Computed values

ordered AlP0.5As0.5 [No. 166]; r²SCAN; density of states within about 0.2 eV of the Fermi energy: 0.287 states/eV per atom; mean Fermi speed: 6.886 10⁵ m/s; Voigt–Reuss–Hill shear modulus: 53.58 GPa; polycrystalline Young's modulus (Hill): 136.1 GPa; elastic stiffness constant C11: 170.7 GPa; elastic stiffness constant C12: 63.81 GPa
NaNCO [No. 160]; LDA; mean atomic volume: 13.0 Å³/atom; vs measured: volume 13.93 Å³/atom (diffraction)
WV2Ru [Fm-3m]; PBEsol (remark: without LO-TO splitting); maximum zone-center phonon frequency (no LO-TO splitting): 268 cm⁻¹
CdHg3Se4 [P-43m]; PBEsol; Voigt–Reuss–Hill shear modulus: 14.28 GPa; polycrystalline Young's modulus (Hill): 39.24 GPa; maximum zone-centre vibrational frequency of the computational cell: 177.0 cm⁻¹; alloy formation enthalpy from the F-43m parent compounds HgSe and CdSe: 3.278 meV atom⁻¹; Poisson's ratio from the Hill-averaged bulk and shear moduli: 0.373; polycrystalline longitudinal sound velocity: 3.084 km/s
WMoIrAg [No. 25]; PBEsol; Poisson's ratio from the Hill-averaged bulk and shear moduli: 0.303; polycrystalline longitudinal sound velocity: 5.315 km/s; v_t (polycrystal): 2.823 km/s; θ_D from elastic constants: 380.2 K
periclase (MgO), at 1.5 GPa; B3LYP; calculated band gap: 7.04 eV; vs measured: MgO (Fm-3m) at ambient pressure: band gap 7.7 eV (direct, optical)
NaI [No. 225], at 0.5 GPa; PBEsol; calculated smallest valence-to-conduction band gap at the same k-point: 3.677 eV; vs measured: NaI (Fm-3m) at ambient pressure: band gap 5.8 eV
B4AsN3 [P-43m]; PBEsol; mass density: 4.329 g/cm3; average nearest-neighbour interatomic distance: 1.687 Å; unit cell dimension a: 3.946 Å; avg. distance from N to its 4 NNs: 1.660 Å; avg. distance from As to its 4 NNs: 1.876 Å